DFT results

According to DFT (r2SCAN), cubic AlN [Fm-3m] has an energy relative to wurtzite of 165.6 meV per atom.
At the DFT (PBE) level, AgZn2InSe4 [I-42m] shows a ΔE_f of -0.5 eV per atom.
At the SevenNet-0 (machine-learned potential) level, trigonal CrNiTe2 [P-3m1] shows a volume per atom of 20 Å³ per atom.
In experiments on unstrained BaSe3 (P-421m), the band gap is 1.6 eV (powder, optical absorption edge). According to DFT (r2SCAN), tetragonal BaSe3 [P-42_1m] (+2.25% biaxial strain in the (001) plane, other dimensions held) has a theoretical band gap E_g of 1.3 eV.
Experiment gives Ag (Fm-3m) at ambient pressure a volume of 16.87 Å³/atom (diffraction). According to DFT (PBEsol), fcc Ag (at 6 GPa) has a volume per atom of 16 Å³ per atom.
At the DFT (r2SCAN) level, orthorhombic Li2CdMnF7 [Imma] shows a net magnetization of 0.4 μ_B/atom.
According to MACE-MPA-0+D3(BJ) (machine-learned potential), orthorhombic ordered Ge0.5Si0.5O2 [Cmmm] (+1% uniaxial strain along [100]) has an energy relative to the unstrained structure of 1.254 meV per atom and a uniaxial stress (tension positive) of 4.579 GPa.
At the rSCAN level, rhombohedral Li2GeMoO6 [R-3] shows a reciprocal of the direction-averaged inverse hole effective mass of 1.970 mₑ.